First-principles data

With vdW-DF3-opt2, we obtain for KF5 [Fmm2] a V/N of 14.6 Å3/atom.
With r2SCAN+rVV10, we obtain for hexagonal BaLiSb [P6̄m2] a V/N of 31.7 Å3/atom. In experiments on BaLiSb (P63/mmc), the volume is 31.22 Å³/atom (293 K, diffraction).
Calculations on monoclinic NbSe₂Br₂ [C2/m] with rVV10 yield a V/N of 26.4 Å3/atom. When it is measured, the volume is 25.58 Å³/atom (293 K, diffraction).
Calculations on rhombohedral Nb₂Bi₂PbS₄ [R3̄m] with r2SCAN+rVV10 yield a V/N of 22.8 Å3/atom.
Calculations on CdI2-type titanium(II) bromide [P3̄m1] with rev-vdW-DF2 yield a V/N of 24.4 Å3/atom.
With r²SCAN, we obtain for hexagonal AlLi₂O₂F [P6₃/mmc] a V/N of 8.0 Å3/atom.
With GGA-PBE, we obtain for orthorhombic MoWB₂ [Amm2] a V/N of 10.4 Å3/atom.
With r²SCAN, we obtain for trigonal Cd₅K₃₄SiO₂₄ [P31m] a V/N of 19.8 Å3/atom.